K4CaU3O12 (Im-3m): theory against experiment

Volume. Calculations give 15.91 Å³/atom with r2SCAN and 16.31 Å³/atom with PBE. Measurements give 15.76 Å³/atom (diffraction).